Calculations on SrMgAg5 (space group I-4m2) with r²SCAN yield a calculated energy gap of 0.00 eV.
With HSE06, we obtain for ZnAl2ZrN4 (space group Pm) an enthalpy of formation of -1.13 eV/atom.
Calculations on BaN3Cl (space group P21/m) with LDA (remark: doubtful: it includes the strain energy of another functional's geometry) yield an enthalpy of formation of -1.20 eV/atom.
Calculations on In6N3PAs2 (space group P31m) (at 6 GPa) with HSE06 yield an atomic volume of 19.7 Å3/atom.
Calculations on ScNiSi (space group P-62m) with r²SCAN yield an electronic density of states near the Fermi level (within about 0.2 eV) of 0.347 states/eV per atom.
With r²SCAN, we obtain for Ag3Si2 (space group R-3m) (remark: without LO-TO splitting) a highest-frequency Γ mode without LO–TO splitting of 257 1/cm.
With LDA, we obtain for Ge2Sb2O (space group Cmc21) (remark: doubtful: it relaxed to a cell whose proportions differ from the given one's by over 8%; without LO-TO splitting) a highest-frequency Γ mode without LO–TO splitting of 579 1/cm.
Calculations on Ag2BrICl2 (space group P1) with r2SCAN+D3(BJ) yield an atomic volume of 27.4 Å3/atom.
Calculations on NaYBi2O6 (space group R3) with PBEsol yield an elastic modulus C13 of 68.07 GPa, an elastic modulus C33 of 119.3 GPa, an elastic modulus C44 of 45.14 GPa, a Hill-averaged Poisson ratio of 0.312, a polycrystalline longitudinal sound velocity of 4.768 km s⁻¹ and a transverse elastic wave velocity in the polycrystal of 2.494 km s⁻¹.
With HSEsol, we obtain for AgCuMgSiTe4 (space group I-4) (at the lattice parameters of AgCuCdSiTe4) a calculated min. direct gap of 1.535 eV.
Calculations on ScZrRh2 (space group Fm-3m) with SevenNet-l3i5 (machine-learned potential) yield a min. optical phonon freq. at Γ (imag. as negative) of 46.27 1/cm.
With r²SCAN, we obtain for Ti4CuAgAl6 (space group C2/m) a min. optical phonon freq. at Γ (imag. as negative) of 105.7 1/cm.
Calculations on Sc4Al3GaO12 (space group P-1) with HSE06 yield an enthalpy of formation of -3.27 eV/atom.
Calculations on TiWCu (space group P4/nmm) with PBEsol yield a bulk modulus of 197 GPa.
With PET-OMat-S+D3(BJ) (machine-learned potential), we obtain for NaBO2 (space group Cmc21) (uniaxially strained by +3% along [010]) (remark: doubtful: it relaxed to a cell whose proportions differ from the given one's by over 8%) an atomic volume of 12.6 Å3/atom. Measurements on unstrained NaBO2 (R-3c) find a volume of 11.08 Å³/atom (diffraction).
With r²SCAN, we obtain for Lu2Zr2Ag (space group I4/mmm) (remark: without LO-TO splitting) a highest-frequency Γ mode without LO–TO splitting of 161 1/cm.
With r²SCAN, we obtain for La2AuGe (space group Amm2) an enthalpy of formation of -0.92 eV/atom.
With WC, we obtain for Nb2C (space group P-3m1) (-3.6% [0001] uniaxial strain, lateral dimensions fixed) an electronic density of states near the Fermi level (within about 0.2 eV) of 0.539 states/eV per atom and an average band velocity magnitude at EF of 3.232 10⁵ m/s.
With PBEsol, we obtain for W3Zn (space group Pm-3n) (at the lattice parameters of Nb3Zn) an avg. NN distance rNN of 2.629 Å and a mean bond length between the W site and its 14 nearest neighbours of 2.967 Å.
With rVV10, we obtain for NbMoS3Se (space group P3m1) a calculated energy gap of 0.00 eV.
With r²SCAN, we obtain for LaYMo2N6 (space group Amm2) (remark: doubtful) a directionally averaged hole effective mass (harmonic mean) of 1.284 m0.
Calculations on Mg4IrAgSn2 (space group P-6m2) with HSE06 yield an electronic density of states near the Fermi level (within about 0.2 eV) of 0.195 states/eV per atom.
Calculations on Hf2CS (space group R-3m) (at the lattice parameters of Hf2CSe) with HSEsol yield an electronic density of states near the Fermi level (within about 0.2 eV) of 0.270 states/eV per atom and an average band velocity magnitude at EF of 4.023 10⁵ m/s.
Calculations on Ca2Pt3Cu (space group R-3m) with PET-OMAD-S (machine-learned potential) yield an atomic volume of 17.7 Å3/atom.